In experiments on AlTaO4 (C2/m), the volume is 11.73 Å³/atom (diffraction). r2SCAN+rVV10 predicts that AlTaO$_4$ (aluminium tantalate) [P2/c, No. 13] has a volume per atom of 10.0 A^3/atom.
r2SCAN meta-GGA predicts that Ca$_2$RuGe$_2$ [C2/m, No. 12] has a shear modulus G of 41 GPa and a modulus of elasticity in tension of 101 GPa.
the study of doping limits (r2SCAN+rVV10, against HSE06's band edges) gives SrWN$_3$ [P2$_1$/c, No. 14] an E$_{pin}$(p-type) − E$_{VBM}$ of 0.90 eV and an E$_C$ − E$_F$ at the n-type doping limit of -0.03 eV.
vdW-DF3-opt2 predicts that Hf$_3$Te$_2$ [I4/mmm, No. 139] has a volumetric mass density of 10.78 g/cm^3, a ΔE vs. competing phases of -12 meV per atom and a DOS at E$_F$ of 0.48 per eV per atom.
r2SCAN+D4 gives Nb$_2$Se [P4/nmm, No. 129] (spin polarisation off) a formation energy from the elements of -0.63 eV atom⁻¹.
r2SCAN+rVV10 gives Ni$_2$HfSb [P6$_3$/mmc, No. 194] a shear modulus G of 72 GPa and a modulus of elasticity in tension of 190 GPa.
r2SCAN meta-GGA predicts that Fe$_6$CoSi [R-3m, No. 166] has a weighted surface energy of the Wulff shape of 2.50 J/m2, a Wulff shape flatness of 1.02, a particle elongation (Gibbs–Wulff construction) of 1, a Wadell sphericity of the Wulff polyhedron of 0.97 and a 5 nm particle formation energy of 0.064 eV atom⁻¹.
r2SCAN meta-GGA gives Li4MnNbW2O12 [P1, triclinic] a shear modulus G of 76 GPa and a modulus of elasticity in tension of 188 GPa.